PBEsol predicts that magnesium metagermanate ilmenite (-0.5% uniaxial strain along [0001]) has a computed direct band gap of 4.051 eV. In the lab, unstrained MgGeO3 (Pbca) shows an optical gap of 5.68 eV (polycrystal, 295 K, diffuse reflectance).
HSE12 predicts that Pb7S2Se2Te3 in R-3m has a computed direct band gap of 1.097 eV.
vdW-DF3-opt1 predicts that Cd3BeSe4 in I-42m has a computed direct band gap of 0.955 eV.
EV93 predicts that Rb3LaBr6 in C2/m (on the lattice of Rb3LaCl6) has a computed direct band gap of 4.354 eV.
HSEsol predicts that CsHS (cesium hydrosulfide) in R3m has a computed direct band gap of 4.087 eV.
evGW0@r2SCAN gives orthorhombic LaScO3 in Pnma (-1.2% uniaxial strain along [010]) a computed direct band gap of 7.061 eV. When unstrained LaScO3 (Pnma) is measured, the band gap is 6.0 eV (onset of optical conductivity).
HSE06 gives ordered In0.5Al0.5As0.5Sb0.5 in P222_1 a computed direct band gap of 0.838 eV.
HSE06 gives AlSc2N3 in I4/mmm (+2% biaxial strain in the (001) plane) a computed direct band gap of 1.493 eV, a total energy per atom referenced to zero strain of 10.01 meV/atom and a mean in-plane stress σ∥ (positive = tensile) of 7.469 GPa.